Calculated properties

[optB88-vdW] ordered Ta0.5Nb0.5S2 (P-3m1, trigonal), +1.2% [1-100] uniaxial strain: computed energy gap = 0.00 eV
[PET-MAD-S 1.6+D3(BJ) (machine-learned potential)] Ga2Al2NAs3 (Amm2): cell volume per atom = 19.1 A^3/atom
[PET-OMat-S (machine-learned potential)] Fe7Pd (Cmmm): cell volume per atom = 12.2 A^3/atom
[DFT-PBEsol] Ti5Nb (Pmm2, orthorhombic), -3% (001) biaxial strain: unit-cell parameter a = 2.693 Å, b = 4.423 Å, lattice parameter c = 8.108 Å, mass per unit volume = 5.712 g cm⁻³, mean nearest-neighbour (NN) spacing = 2.621 Å, d_min(Ti–first shell) = 2.568 Å
[DFT-PBE] La4Y2O9 (C2/m, monoclinic), +1% (001) biaxial strain: unit-cell parameter a = 14.04 Å, b = 3.901 Å, lattice parameter c = 8.928 Å, mass per unit volume = 6.141 g cm⁻³, mean nearest-neighbour (NN) spacing = 2.323 Å, d_min(La–first shell) = 2.352 Å
[MACE-MPA-0 (machine-learned potential)] Cu2CdZnO4 (P4/mmm) (remark: without LO-TO splitting): highest phonon wavenumber at q = 0 (without LO–TO splitting) = 520 cm-1
[DFT (LDA)] BaZrO2Cl2 (P4mm), at 8 GPa: computed energy gap = 1.90 eV
[DFT-PBEsol] ZrC (Fm-3m, cubic), cell parameters taken from TaC: near-Fermi-level density of states (DOS, window half-width ≈ 0.2 eV) = 0.134 states/eV per atom
[SCAN] Sn2TiGeS4Se4 (C2, monoclinic), cell parameters taken from Sn2SiGeS4Se4: reciprocal of the direction-averaged inverse hole effective mass = 0.768 m₀
[DFT-PBEsol] NiPd (R-3m): net magnetic moment μ = 0.49 Bohr magnetons per atom
[hybrid DFT (HSE06)] ordered In0.75Ga0.25As (P-43m, cubic): computed energy gap = 0.33 eV; vs expt.: In0.75Ga0.25As (alloy, F-43m): band gap = 0.57 eV (13 K, photoluminescence)
[hybrid DFT (HSE06)] HfS3, nanosheet, biaxial in-plane strain ε = +1.6%: computed energy gap = 2.07 eV